Simulation summary

With MACE-MPA-0 (machine-learned potential), we obtain for Al2GeO5 (Cmcm) a formation energy from the elements of -2.64 eV atom⁻¹.
With LDA, we obtain for InBN2 (P-4m2) (remark: doubtful: it includes the strain energy of another functional's geometry) a formation energy from the elements of -0.27 eV atom⁻¹.
Calculations on Ga4B2PSb5 (P3m1) with LDA yield a formation energy from the elements of 0.12 eV atom⁻¹.
Calculations on YZn2Ga2 (I4/mmm) with PBEsol yield a formation energy from the elements of -0.45 eV atom⁻¹.
Calculations on La2Pd3NiAl2 (P3m1) with LDA (remark: doubtful: it includes the strain energy of another functional's geometry) yield a formation energy from the elements of -0.74 eV atom⁻¹.
With RPA@r2SCAN, we obtain for Sc3ZnC (Pm-3m) a formation energy from the elements of -0.48 eV atom⁻¹.
Measurements on SrHfO3 (Pnma) find a formation enthalpy of -1784 kJ/mol (298 K, Kubaschewski's thermochemical tables). Calculations on tetragonal strontium hafnate with mBEEF yield a formation energy from the elements of -3.68 eV atom⁻¹.
With optB86b-vdW, we obtain for Sr2CuAuO4 (P4/mmm) (remark: doubtful: it includes the strain energy of another functional's geometry) a formation energy from the elements of -1.80 eV atom⁻¹.
As measured, Cu3Pt (Pm-3m) has a formation enthalpy of -0.112 eV per atom. With MACE-MPA-0 (machine-learned potential), we obtain for Cu3Pt (Pmm2) a formation energy from the elements of -0.10 eV atom⁻¹.
Calculations on LaGaCO (R-3m) with PBEsol yield a formation energy from the elements of -1.20 eV atom⁻¹.
With r2SCAN+D3(BJ), we obtain for K2SbBr5 (C2) (remark: doubtful: it includes the strain energy of another functional's geometry) a formation energy from the elements of -1.48 eV atom⁻¹.
Calculations on LuH2S2Cl (P21/m) with r2SCAN+rVV10 yield a formation energy from the elements of -1.34 eV atom⁻¹.
Calculations on Li2Ca2SbBi (P-6m2) with SevenNet-l3i5 (machine-learned potential) yield a formation energy from the elements of -0.84 eV atom⁻¹.
Calculations on magnesium germanium arsenide (Pna21) with rev-vdW-DF2 (remark: doubtful: it includes the strain energy of another functional's geometry) yield a formation energy from the elements of -0.25 eV atom⁻¹.
With PBEsol, we obtain for In4BSb5 (Imm2) a formation energy from the elements of 0.12 eV atom⁻¹.
Calculations on ZnInAsSe (R3m) with PBEsol yield a formation energy from the elements of -0.39 eV atom⁻¹.